First-principles data

According to GFN1-xTB (tight binding), AlGaAs2 (No. 8) has an energy relative to the Cm order with 44% unlike pairs of -2.040 meV/atom.
Experimentally, InN (P63mc) has a volume of 15.39 Å³/atom (diffraction). At the DFT-LDA level, rock-salt InN (Fm-3m) shows a volume of 12.4 Å³ per atom.
At the r²SCAN level, Fe4STe3 (P4mm) shows a computed band gap of 0.00 eV.
According to HSE06@PBE, W2SeTe3 (P3m1) has a computed smallest direct gap of 1.396 eV.
According to PET-OMat-S (machine-learned potential), orthorhombic PtSi has a bulk modulus of 177 GPa.
According to RPBE, Na2TeO3 (No. 28) (uniaxially strained by +1.5% along [100], zero transverse strain) has a hole mass (harmonic mean over directions) of 1.905 m_e.
According to GGA-PBEsol, Zr2CN (No. 123) (under uniaxial strain of +1.5% in the [001] direction) has a computed band gap of 0.00 eV.
At the MACE-MPA-0 (machine-learned potential) level, MgCd4Te5 (No. 44) ((010)-plane biaxial strain: +1.2%) shows an energy relative to the unstrained cell of 1.841 meV/atom and a mean in-plane stress, positive in tension of 0.678 GPa.
According to GGA-PBE, RhCuAl4 (No. 97) (under uniaxial strain of +2% in the [110] direction) has a lattice constant a of 6.078 Å, a lattice constant c of 5.035 Å, a density of 4.902 g/cm³, a mean distance to the nearest neighbour of 2.572 Å, a shortest distance from Rh to its first shell of neighbours of 2.517 Å and a longest distance from Rh to its first shell of neighbours of 2.617 Å.
At the GGA-PBE level, V2CO (No. 187) (remark: doubtful) shows a density of states within about 0.2 eV of the Fermi level of 0.155 states/eV per atom.
According to GGA-PBE, InGaAlN3 (No. 8) has a hole mass (harmonic mean over directions) of 0.349 m_e, a shear modulus (Hill average) of 82.11 GPa and a Young's modulus (Hill average) of 209.8 GPa.
According to SCAN, Al4Se3 (R-3m) (remark: doubtful: it includes the strain energy of another functional's geometry) has an energy of formation of -0.32 eV per atom.
According to SevenNet-l3i5 (machine-learned potential), BaSiCO (No. 156) has a lowest optical phonon at the zone centre (negative if imaginary) of -201.1 cm⁻¹.
At the GGA-PBEsol level, zinc-blende ZnS (No. 216) ((111)-plane biaxial strain: +0.5%) shows an energy relative to the unstrained cell of 0.433 meV/atom and a mean in-plane stress, positive in tension of 0.727 GPa.
According to DFT-LDA, Al4P2AsSb (Cm) (on the lattice of Ga4P2AsSb) has a hole mass (harmonic mean over directions) of 0.261 m_e.
According to GGA-PBEsol, MnFe2Ga (No. 139) has a density of states within about 0.4 eV of the Fermi level of 0.846 states/eV per atom and a largest spin moment on one atom of 2.231 μB.